First-principles data

We ran DFT-LDA on delafossite CuAlO2 (R-3m, #166) and found that its computed min. direct gap is 2.579 eV.

As measured, unstrained CdS (wurtzite, P63mc) has a band gap of 2.5 eV (bulk). We ran HSE on CdS (R3m, #160) (+3% [1-100] uniaxial strain, lateral dimensions fixed) and found that its computed min. direct gap is 2.088 eV, its strain energy is 5.109 meV/atom and its σ_uniaxial (tensile > 0) is 2.482 GPa.

When GaVO4 (Cmcm, #63) is calculated with HSE, the computed min. direct gap is 4.952 eV and the mh* (harmonic average over directions) is 1.773 mₑ.

When LuBiO4 (I41/a) is calculated with DSH+SOC, the computed min. direct gap is 3.406 eV.

When ordered Hg0.125Mg0.875S0.75Se0.25 (P3m1, #156) is calculated with r²SCAN, the computed min. direct gap is 1.787 eV.

When GaCl3 (P-1, #2) (at 8 gigapascals) is calculated with DSH, the computed min. direct gap is 5.899 eV and the median energy of optical excitations is 11.95 eV.

When Bi2Sb4SeTe8 (Cm, #8) (+3.6% (001) biaxial strain) is calculated with TPSSh, the computed min. direct gap is 0.393 eV.

When GeSiCSn (I2_12_12_1, #24) is calculated with GW (G0W0 from r2SCAN), the computed min. direct gap is 1.210 eV.

When Li2ZnBr2I2 (P1, #1) ([010] axis strained uniaxially by +2%) is calculated with GLLB-SC, the computed min. direct gap is 5.586 eV.

In experiments on Se (P3221) at ambient pressure, the smallest direct gap is 1.95 eV (at an unstated temperature). When Se (P-1, #2) (at 1 gigapascals) is calculated with HSE06+D3(BJ), the computed min. direct gap is 1.737 eV and the median energy of optical excitations is 3.832 eV.

We ran r²SCAN on MgCd6Te7 (R3m, #160) (at the lattice parameters of MgZn6Te7) and found that its computed min. direct gap is 1.878 eV.

In experiments on unstrained Y2O3 (cubic, Ia-3), the band gap is 5.6 eV. We ran HSE on B-type Y2O3 (+3% (010) biaxial strain) and found that its computed min. direct gap is 5.682 eV.

We ran HSE on K2NaYCl6 (R-3, #148) (+3% (0001) biaxial strain) and found that its computed min. direct gap is 6.490 eV, its median energy of optical excitations is 11.06 eV, its strain energy is 5.184 meV/atom and its ⟨σ∥⟩ (tension positive) is 0.992 GPa.

When Pb4Sb6S13 (P1, #1) (at 1.5 gigapascals) is calculated with HSE, the computed min. direct gap is 1.469 eV.

When Mg2SnSiN4 (I-42m) (+1% uniaxial strain along [001], other dimensions held) is calculated with vdW-DF2, the computed min. direct gap is 1.990 eV.

We ran AM05 on Sr2Ca2As2Se (I4/mmm, #139) (at 1 gigapascals) and found that its computed min. direct gap is 0.472 eV.

We ran HSE on SrO2 (Pnma, #62) and found that its computed min. direct gap is 4.760 eV and its median energy of optical excitations is 11.64 eV.

When Na2TlPSe4 (I-42m) is calculated with GGA-PBEsol, the computed min. direct gap is 1.771 eV.

When Hg2Mg2S3Te (Cm) is calculated with DFT-LDA, the computed min. direct gap is 0.304 eV.

When Ga5NPAs3 (Cm, #8) is calculated with r2SCAN+rVV10, the computed min. direct gap is 0.202 eV.

We ran HSE on LuBiAl2O6 (P4/mmm, #123) and found that its computed min. direct gap is 4.564 eV.

When MgK2SnS4 (P-42m) (on the lattice of MgAg2SnS4) is calculated with r2SCAN0, the computed min. direct gap is 3.797 eV.

Experimentally, unstrained InGaS3 (P61) has a band gap of 2.73 eV (imaging spectroscopic ellipsometry). We ran r²SCAN on InGaS3 (P6_1, #169) (-1% (0001) biaxial strain) and found that its computed min. direct gap is 2.655 eV.

We ran DFT-LDA on ScTa3O9 (Pnma) and found that its computed min. direct gap is 2.632 eV.